Compound; Theory; Volume [A^3/atom]; measured
NaCl-type mercuric telluride; WC; 27.2; HgTe (F-43m): volume = 33.70 Å³/atom (diffraction)